DFT results

Crystal	Space group	System	Theory	Remark	Result	measured
Ba2SrO3	Immm	+3% uniaxial strain along [010]	r2SCAN meta-GGA	-	calculated bandgap energy 2.79 eV	-
LuZrTi2P2	I4mm	+1.5% biaxial strain in the (001) plane	r2SCAN meta-GGA	-	V/N 17.4 Å3/atom	-
Ag8BC3	Pm-3m	-	r2SCAN+rVV10	doubtful: it includes the strain energy of another functional's geometry	ΔE_mix vs. Fm-3m Ag2B and Fm-3m Ag2C -1.433 meV/atom	-
NiAu	P4/nmm	-	DFT (PBEsol)	doubtful	c-axis lattice parameter 6.828 Å	-
HfZrTiTe6	P3m1	-	r2SCAN+D3(BJ)	-	density 6.797 g/cm³; nearest-neighbor distance averaged over all atoms 2.849 Å; a-axis lattice constant 3.913 Å; c-axis lattice parameter 19.95 Å; mean bond length between the Te site and its 3 nearest neighbours 2.849 Å	-
KRbTiF4Cl2	Cm	-	DFT (PBEsol)	-	mean clamped-ion dielectric constant 2.620; n_avg (long-wavelength limit, mean over directions) 1.619	-
ordered AlAs0.25P0.75	P3m1	-	DFT (PBEsol)	-	calculated bandgap energy 1.55 eV	-
Ba3SiSeS3O	R3m	-	DFT (PBEsol)	-	bulk modulus B0 42 GPa	-
Ga3AlPAs3	Amm2	-0.75% biaxial strain in the (001) plane	r2SCAN meta-GGA	-	V/N 22.0 Å3/atom	-
BaSr3Mg2Sb2As2	Cm	-	r2SCAN meta-GGA	-	V/N 32.7 Å3/atom	-
HfTaB4	P6/mmm	-	mBEEF	-	mean density of states in a window of roughly ±0.2 eV centred on EF 0.209 states/eV per atom	-
Co3Ni	Pm-3m	6 GPa	MEAM (force field)	without LO-TO splitting	highest-frequency Γ mode without LO–TO splitting 298 cm⁻¹	-
HfTi2Ru3Al6	Imm2	-	DFT (PBEsol)	-	calculated smallest valence-to-conduction band gap at the same k-point 0.342 eV	-
HfTi4Mn	C2/m	-	r2SCAN meta-GGA	-	calculated bandgap energy 0.00 eV	-
Ag2CdGeSe2S2	P1	-	DFT (PBEsol)	-	lowest zone-centre optic mode frequency (negative when imaginary) 23.11 cm⁻¹	-
ordered YSe0.75S0.25	Pm-3m	-	PET-OMAD-S (machine-learned potential)	-	V/N 22.3 Å3/atom	-
Lu2Sn	P63/mmc	-	DFT (PBEsol)	-	bulk modulus B0 68 GPa	-
MgPb2SSe2	P-3m1	-	TM	-	formation energy from the elements -0.80 eV per atom	-
ZrTiV2N4	Pmmm	-	DFT (PBEsol)	-	lowest zone-centre optic mode frequency (negative when imaginary) 129.2 cm⁻¹	-
gallium(III) arsenate	F-43m	-	PET-OMAD-S (machine-learned potential)	-	polycrystalline shear modulus in the Voigt-Reuss-Hill approximation 19.33 GPa; polycrystalline Young's modulus (Hill) 54.45 GPa; C11 111.6 GPa; C12 92.77 GPa; C44 31.18 GPa; ν (Hill average) 0.408	-
Sc4Fe3Ru	Im-3m	-	WC	doubtful: it includes the strain energy of another functional's geometry	ΔE_mix vs. Pm-3m ScFe and Pm-3m ScRu 2.901 meV/atom	-
ThOHF	R-3m	-	RS-DDH	-	calculated bandgap energy 6.47 eV	-
Mg2HgZn2S5	R3m	-	HSE06 hybrid DFT	-	density 4.043 g/cm³; nearest-neighbor distance averaged over all atoms 2.407 Å; a-axis lattice constant 3.965 Å; c-axis lattice parameter 48.90 Å; mean bond length between the S site and its 4 nearest neighbours 2.436 Å	-
CsCl-type ruthenium monosilicide	-	-	r2SCAN meta-GGA	without LO-TO splitting	highest-frequency Γ mode without LO–TO splitting 236 cm⁻¹	-
yttrium oxyselenide	P-3m1	(0001)-plane biaxial strain: +3.6%	DFT (PBEsol)	-	strain energy 27.62 meV/atom; avg. in-plane stress (+ = tension) 6.903 GPa	-
In3GaAlN5	R3m	-	HSE06 hybrid DFT	doubtful: it includes the strain energy of another functional's geometry	formation energy from the elements -0.25 eV per atom	-
SiGe4C	P3m1	uniaxial strain ∥ [1-100]: +0.75%	DFT (PBEsol)	-	mean density of states in a window of roughly ±0.2 eV centred on EF 0.096 states/eV per atom; strain energy 0.411 meV/atom; uniaxial stress (+ tensile, − compressive) 0.960 GPa	-
Ga5AlP4Bi2	Pmm2	-	DFT (PBEsol)	-	formation energy from the elements -0.19 eV per atom	-
NaAlSe2	C2	uniaxial strain ∥ [010]: +1.2%	DFT (PBEsol)	without LO-TO splitting	highest-frequency Γ mode without LO–TO splitting 436 cm⁻¹	-
nickel monosilicide	Pmmn	-	PET-MAD-S 1.6 (machine-learned potential)	-	V/N 11.3 Å3/atom	NiSi (Pnma): volume = 12.09 Å³/atom (diffraction)
Hg2Te2SeS3	Cm	-	r2SCAN+D4	doubtful: it includes the strain energy of another functional's geometry	formation energy from the elements -0.11 eV per atom	-
NiPtAg2O4	P2/m	uniaxial strain ∥ [010]: +1.5%	r2SCAN meta-GGA	-	lowest zone-centre optic mode frequency (negative when imaginary) 14.48 cm⁻¹	-